{"compound": "Ba2FeO6W", "space_group": "I4/mmm, #139", "system": "temperature: 300", "method": "Boltzmann equation in the hybrid HSE06", "remark": "without scattering by spins, k-mesh untested", "mean phonon thermal conductivity at 300 K from Boltzmann transport with the HSE06 hybrid functional [W/mK]": 4.26, "lattice contribution to the thermal conductivity at 300 K, minimized over direction (Boltzmann equation, HSE06 hybrid functional) [W/mK]": 3.99, "κL,max/κL,min at 300 K (HSE06, BTE)": 1.21}
{"compound": "Al2O5Si", "space_group": "I4_1/amd, #141", "system": "temperature: 300", "method": "Boltzmann equation in the hybrid HSE06", "mean phonon thermal conductivity at 300 K from Boltzmann transport with the HSE06 hybrid functional [W/mK]": 18.12, "HSE06 lattice thermal conductivity along the least conductive direction at 300 K [W/mK]": 9.10, "κL,max/κL,min at 300 K (HSE06, BTE)": 2.48, "avg. phonon linewidth/frequency (300 K, BTE, HSE06) [%]": 1.64, "coherence (tunnelling) conductivity normalised to total κL at 300 K (HSE06 + BTE) [%]": 5.58, "observed": "Al2O5Si (Pnma): thermal conductivity 10.8 W/(m K) (polycrystal, 97% dense, 308 K, steady-state)"}